Calculated properties

crystal  space group  experiment  theory  result
LiCa3OsO6  R-3c  ordered moment = 2.2 μB (for Os, neutron powder diffraction)  r2SCAN  max. atomic moment 1.31 μ_B; saturation magnetic polarisation Js 0.00 T; min(E_non-FM) − EFM -50 meV per magnetic atom
MgIn2S4  Fd-3m  -  the study of doping limits (r²SCAN, against HSE06's band edges)  E_CBM − E_pin for n-type doping 0.22 eV; p-type pinning energy relative to the VBM 1.29 eV; doping limit (lesser of n-type and p-type) 0.22 eV